Simulation summary

MgSc$_{2}$GeO$_{6}$ in R3
functional: MACE-MPA-0 (machine-learned potential)
bulk modulus B$_{0}$: 154 GPa

Na$_{2}$AlGaTe$_{4}$ in Pc
functional: PET-OMat-S (machine-learned potential)
bulk modulus B$_{0}$: 21 GPa

Zn$_{2}$InSb$_{2}$ in P$\bar{3}$m1
functional: MACE-MPA-0 (machine-learned potential)
bulk modulus B$_{0}$: 40 GPa

NiAg3Cu4 in P2/m
functional: GGA-PBEsol
bulk modulus B$_{0}$: 151 GPa

VMn in Imma
functional: PET-OMat-S (machine-learned potential)
bulk modulus B$_{0}$: 206 GPa

CrFe$_{2}$Cu in I4/mmm
functional: r²SCAN
remark: doubtful
bulk modulus B$_{0}$: 136 GPa

Mg$_{3}$ZnN$_{2}$O in P4/mmm
functional: GGA-PBEsol
bulk modulus B$_{0}$: 126 GPa

Mn3Sn in Pm-3n
functional: r²SCAN
remark: not the ground state
bulk modulus B$_{0}$: 90 GPa
experiment: Mn3Sn (hexagonal kagome, antiferromagnetic, P63/mmc): bulk modulus 64.5 GPa (single crystal, 300 K, resonant ultrasound spectroscopy)